According to r²SCAN, NbRe2B (Cmcm) has an average volume per atom of 13 A^3/atom. According to r2SCAN+rVV10, Ni2Se (R-3m) has an average volume per atom of 15 A^3/atom. At the r2SCAN+rVV10 level, CsSnBSe3 (Pm) shows an average volume per atom of 34 A^3/atom. According to r2SCAN+rVV10, Cr2ThO6 (Fddd) has an average volume per atom of 12 A^3/atom. According to r²SCAN, EuF2 (P63mc) has an average volume per atom of 16 A^3/atom. Experimentally, EuF2 (Fm-3m) has a volume of 16.23 Å³/atom (diffraction). According to PBE, Mg2CrO4 (Fd-3m) has an average volume per atom of 10 A^3/atom. At the r²SCAN level, CsTbS2 (C2/c) shows an average volume per atom of 36 A^3/atom. According to r²SCAN, Zr5Pt3Ga (P63/mcm) has an average volume per atom of 19 A^3/atom. According to r2SCAN+rVV10, Cs2BaCl4 (I-42d) has an average volume per atom of 34 A^3/atom. According to r2SCAN+U, Li2AlMoO4 (P4122) has an average volume per atom of 9 A^3/atom. At the r2SCAN+D4 level, As4O4F12 (C222) shows an average volume per atom of 14 A^3/atom. According to r2SCAN+rVV10, AgAuBr3Cl (Cc) has an average volume per atom of 27 A^3/atom. At the r²SCAN level, BaCoN (P42/mmc) shows an average volume per atom of 19 A^3/atom. According to PBE, CsTl2VS4 (I-42m) has an average volume per atom of 31 A^3/atom. According to PBE, NiH (F-43m) has an average volume per atom of 7 A^3/atom. At the r²SCAN level, NaInS2 (I-42d) shows an average volume per atom of 27 A^3/atom. Experiment gives NaInS2 (R-3m) a volume of 20.76 Å³/atom (diffraction). According to r2SCANh, CaMgS2 (P2/m) has an average volume per atom of 23 A^3/atom. According to rev-vdW-DF2, KTl2SbO6 (C2/m) has an average volume per atom of 18 A^3/atom. At the PBE level, HfZrFe4 (F-43m) shows an average volume per atom of 14 A^3/atom. According to r2SCAN+rVV10, Sc2ZrAs2Se2 (P2/c) has an average volume per atom of 23 A^3/atom. According to r2SCAN+U, Na2W2O7 (C2) has an average volume per atom of 14 A^3/atom. In experiments on Na2W2O7 (Cmce), the volume is 14.36 Å³/atom (diffraction). At the r²SCAN level, Ba2GdRuO6 (Fm-3m) shows an average volume per atom of 15 A^3/atom. At the r2SCAN+D4 level, Sb2Po2Te (R-3m) shows an average volume per atom of 34 A^3/atom. According to r2SCAN+U, MnRu2O6 (P42/mnm) has an average volume per atom of 10 A^3/atom.